First-principles data

- SrAgVTe3 [P21/m]: DFT (PBEsol) DOS within ~0.4 eV of E_F 0.508 states/eV per atom, spin polarization P close to the Fermi level 86.99 %, maximum site-projected spin moment 2.131 Bohr magnetons
- ordered LaPdAl0.5Ga1.5Ge [C2]: r2SCAN meta-GGA average bond length from Ga to its 4 closest atoms 2.561 Å, average bond length from Al to its 4 closest atoms 2.524 Å
- Sc3Hf2ZrN6 [C2/m]: r²SCAN+SOC DOS within ~0.4 eV of E_F 0.224 states/eV per atom
- (110)-oriented TaO surface [Pm-3m], 6.9 Å thick film: HSE06 hybrid DFT DOS within ~0.2 eV of E_F 0.335 states/eV per atom
- ordered In0.5Ga0.5AlO3 [R-3], Cd incorporated on the In sublattice (CdIn), 1/4 substitution: r2SCAN meta-GGA total spin moment m_s of the cell 1 Bohr magnetons, maximum site-projected spin moment 0.117 Bohr magnetons
- BiSbSeTe2 [P2/m]: BLYP+D3 (remark: doubtful: it includes the strain energy of another functional's geometry) enthalpy of formation -0.22 eV per atom
- (010)-oriented CuGe2P3 surface [Cc], 5.7 Å thick film: DFT (PBEsol) (remark: doubtful) work function Φ 5.14 eV
- PtCoO2 [R-3m], Be incorporated on the Pt sublattice (BePt), 1/7 substitution: DFT (PBEsol) DOS within ~0.4 eV of E_F 0.194 states/eV per atom
- In4Ga3As6Sb [R3m], neutral Ga monovacancy (VGa) (next to 3 As and 1 Sb), 42-atom host supercell: r2SCAN meta-GGA average outward movement of the atoms coordinating the defect site -0.170 Å, maximum displacement of a host atom from its unrelaxed position 0.542 Å
- (11-20)-oriented BaZnAl2 surface [R-3m], 8.6 Å thick film: PBEsol+D3(BJ) (remark: doubtful: it includes the strain energy of another functional's geometry) E_surf 1.00 J m-2
- ScCuZrSe4 [Imma], Hf incorporated on the Sc sublattice (HfSc), 1/4 substitution: WC (remark: doubtful: it includes the strain energy of another functional's geometry) ΔE_sub 0.83 eV
- (010)-oriented Cr2CoC surface [Pnma], 9.7 Å thick film: DFT-LDA (remark: doubtful: it includes the strain energy of another functional's geometry) E_surf 4.09 J m-2
- Mg8AuAl2 [Immm], neutral Au monovacancy (VAu), 44-atom host supercell: r2SCAN meta-GGA average outward movement of the atoms coordinating the defect site -0.028 Å, maximum displacement of a host atom from its unrelaxed position 0.355 Å
- Fe2Si3 [P-3m1]: DFT (PBEsol) DOS within ~0.4 eV of E_F 0.620 states/eV per atom
- (010)-oriented ordered In0.8Ga0.2As0.6Sb0.4 surface [Cm], 4.4 Å thick film: PBEsol+D3(BJ) ionization potential (IP) 4.92 eV
- K3ScH4F2 [P-1]: DFT-LDA (remark: doubtful) harmonic average of the effective mass of holes over crystal directions 1.763 mₑ
- hexagonal Gd2O3 [P-3m1], (11-20) surface, 3.7 Å film: PET-OMat-S+D3(BJ) (machine-learned potential) E_surf 1.35 J m-2
- AuSbTe [C2/c]: HSE12 computed E_gap 0.91 eV
- Tl3SCl [C2/m], In substituting for Tl (next to 3 S), 1 in 18: r²SCAN+rVV10 a-axis length 12.22 Å, b-axis length 4.062 Å, unit-cell edge length c 12.09 Å, average distance from the dopant site to its 3 nearest neighbors 2.686 Å, relative change in mean atomic volume -0.569 %
- Y3NiIn2Ga3 [P-62m]: r²SCAN+rVV10 atomic volume 20.9 Å³/atom
- Hf3Si2 [P4/mbm], Ni incorporated on the Si sublattice (NiSi), 1/12 substitution: rMS-RPBEl DOS within ~0.4 eV of E_F 0.713 states/eV per atom
- CaZr3N4 [P63/mmc], neutral Ca monovacancy (VCa), 48-atom supercell, referenced to the pure elements: r²SCAN+SOC (remark: doubtful: it includes the strain energy of another functional's geometry) formation energy E_f 2.38 eV
- Y2CuO4 [Cmce], Zr incorporated on the Y sublattice (ZrY), 1/8 substitution: rev-vdW-DF2 (remark: doubtful: it includes the strain energy of another functional's geometry) ΔE_sub -0.99 eV
- LiMnO2 [Fddd]: PBEsol+U maximum site-projected spin moment 3.769 Bohr magnetons; vs experimental value: LiMnO2 (Pmmn): ordered moment = 3.69 μB (for Mn, 11 K, neutron powder diffraction)
- Co2Ni2Cu [P-3m1], (10-10) surface, 8.5 Å film: optPBE-vdW DOS within ~0.2 eV of E_F 1.094 states/eV per atom, spin polarization P close to the Fermi level -68.26 %, maximum site-projected spin moment 1.869 Bohr magnetons
- In5Ga3TeSe7 [Pm], neutral Ga-on-Se antisite (site 4 of 7), 32-atom cell: r²SCAN+D3(BJ) average outward movement of the atoms coordinating the defect site -0.299 Å, maximum displacement of a host atom from its unrelaxed position 0.763 Å
- PtNi2Cu3 [R-3m]: MACE-MPA-0 (machine-learned potential) softest optical mode frequency at q = 0 (negative if unstable) 76.93 cm-1
- ilmenite-type MgSiO3: SCAN+rVV10 computed maximum bandgap in the neighbourhood of the Fermi energy 7.032 eV, computed HOMO-LUMO gap 7.032 eV; vs experimental value: MgSiO3 (enstatite, Pbca): band gap = 8.8 eV (300 K, normal-incidence specular reflectance)
- ordered Hf0.2Ti0.8C [I4/m], neutral Hf monovacancy (VHf), 40-atom supercell, referenced to the pure elements: HSE06 hybrid DFT (remark: doubtful: it includes the strain energy of another functional's geometry) formation energy E_f 10.05 eV
- ZrPdIn2 [Cmcm], (110) surface, 8.1 Å film: WC (remark: doubtful: it includes the strain energy of another functional's geometry) E_surf 1.55 J m-2
- Y2CuAl3 [P3m1]: DFT (PBEsol) enthalpy of formation -0.45 eV per atom
- ordered Rb0.5Na0.5MgP [P4mm]: r²SCAN+D3(BJ) computed maximum bandgap in the neighbourhood of the Fermi energy 1.803 eV, computed HOMO-LUMO gap 1.803 eV